DFT-PBEsol run on MnRbTe2 [I-4m2, #119] finished: cell parameter a = 4.305 Å, lattice constant c = 14.35 Å, crystal density = 4.939 g/cc, average nearest-neighbor distance = 2.881 Å, shortest interatomic distance = 2.605 Å; vs measured: a = 4.539, c = 15.055 Å (single crystal, single-crystal X-ray diffraction)
DFT-r2SCAN run on CuAlSSe [R3m], Pt substituting for Cu, 14.3% Pt finished: cell parameter a = 3.844 Å, lattice constant c = 19.02 Å, mean distance between the dopant and its 3 nearest neighbours = 2.410 Å, change in cell volume per atom = 0.501 %
rev-vdW-DF2 run on SnGeSb4Te8 [P2/m] finished: cell parameter a = 7.520 Å, b-axis lattice constant = 4.326 Å, lattice constant c = 13.95 Å, crystal density = 6.317 g/cc, average nearest-neighbor distance = 3.032 Å, β angle of the conventional unit cell = 100.3 deg
DFT-r2SCAN run on D019 Ni3Zr [P6_3/mmc, #194], Hf_Zr defect, with 16.7% hafnium finished: cell parameter a = 5.260 Å, lattice constant c = 4.268 Å, mean distance between the dopant and its 12 nearest neighbours = 2.649 Å, change in cell volume per atom = -0.320 %
DFT-PBEsol run on AlCu [R-3m, #166] finished: cell parameter a = 2.743 Å, lattice constant c = 12.16 Å
DFT (LDA) run on CdSnTe2 [R-3m, #166] finished: cell parameter a = 4.318 Å, lattice constant c = 20.83 Å, crystal density = 7.203 g/cc, average nearest-neighbor distance = 3.012 Å, shortest interatomic distance = 2.986 Å
PBE+D3(BJ) run on ordered Zr0.5Ti0.5Se1.5Te0.5 [Pm, #6] finished: cell parameter a = 6.148 Å, b-axis lattice constant = 3.624 Å, lattice constant c = 6.349 Å
PBE+D3(BJ) run on BiF5 [I4/m] (remark: doubtful) finished: cell parameter a = 6.673 Å; vs measured: a = 6.565, c = 4.23 Å (tetragonal)
DFT-PBE run on C2SiTa [P6_3mc, #186], N_C defect (next to 3 Si and 1 Ta), 1 out of 16 finished: cell parameter a = 3.195 Å, lattice constant c = 11.19 Å, mean distance between the dopant and its 4 nearest neighbours = 2.011 Å, change in cell volume per atom = -0.538 %
DFT-PBE run on SnSiGe2 [P3m1], Al substituting for Sn, 1 in 9 finished: cell parameter a = 4.121 Å, lattice constant c = 6.893 Å, mean distance between the dopant and its 4 nearest neighbours = 2.479 Å, change in cell volume per atom = -1.485 %
DFT-r2SCAN run on ordered Hf0.25Ti0.25Zr0.5O2 [C222, #21] finished: cell parameter a = 5.575 Å, b-axis lattice constant = 10.43 Å, lattice constant c = 5.582 Å
DFT-PBEsol run on CuAl2O4 [Fd-3m] finished: cell parameter a = 8.084 Å; vs measured: a = 8.086 Å (cubic spinel, 298 K)
DFT-PBE run on Te2Se [P1], P substituting for Te, 1 in 18 finished: cell parameter a = 4.533 Å, b-axis lattice constant = 4.344 Å, lattice constant c = 5.609 Å, mean distance between the dopant and its 2 nearest neighbours = 2.462 Å, change in cell volume per atom = -2.466 %
DFT-PBE run on GeSi13 [R3m, #160], Al_Si defect (site 5 of 13), 1 out of 39 finished: cell parameter a = 3.896 Å, lattice constant c = 66.64 Å, mean distance between the dopant and its 4 nearest neighbours = 2.445 Å, change in cell volume per atom = 0.619 %
DFT-r2SCAN run on Hf4IrSi8Ti2Zr [Pm, #6] finished: cell parameter a = 6.636 Å, b-axis lattice constant = 3.779 Å, lattice constant c = 10.22 Å
DFT-PBE run on beta-cristobalite O2Si [Fd-3m, #227] finished: cell parameter a = 7.461 Å, crystal density = 1.921 g/cc, average nearest-neighbor distance = 1.615 Å, mean separation ⟨d⟩ between silicon and its 4 closest neighbors = 1.615 Å; vs measured: a = 7.12 Å (cristobalite (C9 type)), density = 2.21 g/cm³ (β-cristobalite (high cristobalite), high-temperature phase, temperature not clearly stated)
DFT-PBE run on Hf2N2S [P-3m1, #164] finished: cell parameter a = 3.588 Å, lattice constant c = 6.426 Å
DFT-PBEsol run on GeN4Si2 [P2_1/m, #11] finished: cell parameter a = 7.766 Å, b-axis lattice constant = 2.976 Å, lattice constant c = 7.805 Å, crystal density = 3.916 g/cc, average nearest-neighbor distance = 1.754 Å, β angle of the conventional unit cell = 119.6 deg
DFT-PBE run on β-Sn, Al_Sn defect, with 6.25% aluminum finished: cell parameter a = 5.889 Å, lattice constant c = 3.206 Å, mean distance between the dopant and its 6 nearest neighbours = 2.967 Å, change in cell volume per atom = -2.094 %
DFT-PBE run on Al5As6Ga [Cm, #8] finished: cell parameter a = 15.05 Å, b-axis lattice constant = 4.054 Å, lattice constant c = 9.670 Å, crystal density = 3.827 g/cc, average nearest-neighbor distance = 2.481 Å, β angle of the conventional unit cell = 105.8 deg
DFT-PBEsol run on Cd3HgSTe3 [Pm], Sb substituting for Te (site 2 of 3), 1 in 12 finished: cell parameter a = 7.392 Å, b-axis lattice constant = 4.452 Å, lattice constant c = 7.719 Å, mean distance between the dopant and its 4 nearest neighbours = 2.743 Å, change in cell volume per atom = -0.256 %
DFT-PBE run on ordered PbS0.5Se0.25Te0.25 [Cm, #8] finished: cell parameter a = 14.55 Å, b-axis lattice constant = 4.381 Å, lattice constant c = 7.584 Å, β angle of the conventional unit cell = 99.86 deg
DFT-PBE run on HfN3Zr2 [P-3m1, #164] finished: cell parameter a = 3.235 Å, lattice constant c = 7.931 Å
DFT-PBE run on Sc2TaNbN4 [P-6m2] finished: cell parameter a = 3.078 Å, lattice constant c = 10.62 Å, crystal density = 7.998 g/cc, average nearest-neighbor distance = 2.217 Å, shortest interatomic distance = 2.214 Å
PBE+D3(BJ) run on PtS2Se2Sn [P2/m, #10] finished: cell parameter a = 5.398 Å, b-axis lattice constant = 3.735 Å, lattice constant c = 6.401 Å, crystal density = 6.896 g/cc, average nearest-neighbor distance = 2.480 Å, β angle of the conventional unit cell = 91.08 deg
DFT-PBE run on CN3Zr4 [R-3m, #166], Hf_Zr defect (next to 6 N), with 25% hafnium finished: cell parameter a = 3.261 Å, lattice constant c = 31.98 Å, mean distance between the dopant and its 6 nearest neighbours = 2.263 Å, change in cell volume per atom = -0.915 %
DFT-PBEsol run on ordered W0.5Mo0.5O3 [P4/n, #85] finished: cell parameter a = 5.211 Å, lattice constant c = 7.941 Å
DFT-PBE run on AlClCuN [P3m1, #156] finished: cell parameter a = 3.240 Å, lattice constant c = 6.255 Å, crystal density = 4.087 g/cc, average nearest-neighbor distance = 2.036 Å, shortest interatomic distance = 1.896 Å
DFT-PBEsol run on NbO8V3 [Pmm2, #25] finished: cell parameter a = 3.854 Å, b-axis lattice constant = 5.994 Å, lattice constant c = 8.593 Å
DFT-PBE run on Ba2ZnMoO6 [Fm-3m], N substituting for O, 1 in 24 finished: cell parameter a = 8.192 Å, mean distance between the dopant and its 2 nearest neighbours = 1.926 Å, change in cell volume per atom = 0.430 %
DFT-PBE run on Ir6Pt [R-3m, #166], In_Ir defect (site 1 of 3), with 4.17% indium finished: cell parameter a = 2.759 Å, lattice constant c = 47.26 Å, mean distance between the dopant and its 12 nearest neighbours = 2.786 Å, change in cell volume per atom = 1.146 %
DFT-PBE run on Li4O4W [I4/m, #87] finished: cell parameter a = 7.793 Å, lattice constant c = 3.103 Å, crystal density = 4.858 g/cc, average nearest-neighbor distance = 1.921 Å, mean separation ⟨d⟩ between tungsten and its 4 closest neighbors = 1.941 Å